Simulation summary

DFT-HSE06 predicts that SrY2Te4 (P2/m) has a computed direct gap Eg,dir of 1.373 eV, a G_VRH of 20.49 GPa, a Young's modulus E in the Hill approximation of 50.68 GPa, a ν (Hill average) of 0.236, an isotropic aggregate VP of 3.450 km s⁻¹ and a polycrystalline shear wave velocity of 2.027 km s⁻¹.
r²SCAN0 gives alpha′-gallium sesquisulfide (Cc, #9) a computed direct gap Eg,dir of 3.958 eV. As measured, Ga2S3 (Cc) has a band gap of 3.05 eV (monoclinic, single crystal, 300 K, thermoreflectance).
DFT (LDA) gives SnPt2O6 (C2/m) (+4.5% shear strain between [001] and [010]) a computed direct gap Eg,dir of 1.764 eV.
DFT-HSE06 gives KTaO3 (Pm-3m) a computed direct gap Eg,dir of 4.235 eV. Experimentally, it has a smallest direct gap of 4.15 eV (295 K, spectroscopic ellipsometry).
optB88-vdW predicts that C4Cl6Ge2O4Ru (P21/c) has a computed direct gap Eg,dir of 2.956 eV.
HSE06+D3 predicts that AsS2 (C2/m, #12) (+1% uniaxial deformation along [010]) has a computed direct gap Eg,dir of 2.219 eV, a hole effective mass (harmonic mean over directions) of 0.395 m₀, an E_strain of 0.570 meV/atom and a uniaxial stress σ (positive in tension) of 0.803 GPa.
DFT-PBEsol predicts that wurtzstannite Cu2HgGeS4 (under 4 GPa) has a computed direct gap Eg,dir of 0.255 eV. Experiment gives Cu2HgGeS4 (high-temperature orthorhombic, Pmn21) at ambient pressure a band gap of 1.6 eV.
revPBE0 gives KInS2 (Pna2_1, #33) (+1% (100) biaxial strain) a computed direct gap Eg,dir of 3.850 eV.
DFT-PBEsol predicts that Sr3CoC3P2N (Pm, #6) has a computed direct gap Eg,dir of 0.677 eV.
DFT-HSE06 gives Ba2BiSbO6 (R-3) (+1% biaxial strain in the (0001) plane, other dimensions held) a computed direct gap Eg,dir of 3.926 eV, a median of the energy distribution of optical transitions of 8.833 eV, an E_strain of 2.702 meV/atom and a mean in-plane normal stress in the tension-positive convention of 3.033 GPa.
rev-vdW-DF2 predicts that SnTeS4 (P2/m, #10) (shear strain of +1.5% between the [100] and [010] directions) has a computed direct gap Eg,dir of 1.153 eV.
HSEsol predicts that cubic GeTe (Fm-3m) has a computed direct gap Eg,dir of 0.370 eV.
HSE06@PBE gives PbZn5Te6 (P3m1, #156) a computed direct gap Eg,dir of 1.755 eV.
GW (G0W0@PBEsol) gives Na3ClI2 (Imm2) a computed direct gap Eg,dir of 6.039 eV.
rev-vdW-DF2 predicts that LuGaCl6 (C2, #5) (constrained to the InGaCl6 lattice) has a computed direct gap Eg,dir of 3.402 eV.
optB86b-vdW predicts that BaGe3O4 (P-62c, #190) (+2.4% (10-10) biaxial strain) has a computed direct gap Eg,dir of 2.292 eV.
HSEsol predicts that CaTiPb2O6 (P4mm) has a computed direct gap Eg,dir of 3.025 eV.
rev-vdW-DF2 predicts that MgSn3Zn2O6 (Cmm2, #35) has a computed direct gap Eg,dir of 0.867 eV.
DFT-r2SCAN predicts that SnZn5SeTe5 (Cm, #8) has a computed direct gap Eg,dir of 0.935 eV.
DFT-PBEsol gives InGaP2 (P3m1, #156) a computed direct gap Eg,dir of 0.592 eV. In experiments on InGaP2 (alloy, F-43m), the band gap is 1.9 eV (295 K).
r²SCAN+D3(BJ) gives NbI5 (P-1) (at 2 GPa) a computed direct gap Eg,dir of 0.802 eV.
DD-RSH-CAM gives anticotunnite lithia a computed direct gap Eg,dir of 9.502 eV.
r²SCAN+D3(BJ) predicts that NaNbS2 (P-6m2, #187) (-3% biaxial strain parallel to (0001), zero out-of-plane strain) has a computed direct gap Eg,dir of 1.812 eV.
DFT-HSE06 predicts that HgZnSeTe (Pmn2_1, #31) (+0.5% uniaxial deformation along [100]) has a computed direct gap Eg,dir of 0.581 eV.
DSH gives C10H8N2S2 (P2_1/c, #14) a computed direct gap Eg,dir of 5.288 eV.
PBEsol+U gives Ba2UZnO6 (Fm-3m, #225) a computed direct gap Eg,dir of 3.004 eV.
GW (G0W0@HSE06) predicts that Ag2ScAlS2Te2 (C2) has a computed direct gap Eg,dir of 2.606 eV.
DFT-HSE06 predicts that ScInGaCoO6 (R3, #146) has a computed direct gap Eg,dir of 4.516 eV and a hole effective mass (harmonic mean over directions) of 3.337 m₀.
DFT-HSE06 predicts that Rb2ZrI3Br3 (R-3m, #166) (under 3 GPa) has a computed direct gap Eg,dir of 2.521 eV.
HSEsol gives CsNa2Sb (R-3m) a computed direct gap Eg,dir of 0.875 eV and a hole effective mass (harmonic mean over directions) of 0.302 m₀.
DFT-HSE06 gives Ag2YGaGeO6 (C2) (on the lattice of Ag2InGaGeO6) a computed direct gap Eg,dir of 2.971 eV and a median of the energy distribution of optical transitions of 9.594 eV.
r²SCAN+D3(BJ) gives C12H10Cl2HgN2O4 (P-1, #2) (under 2 GPa) a computed direct gap Eg,dir of 2.211 eV.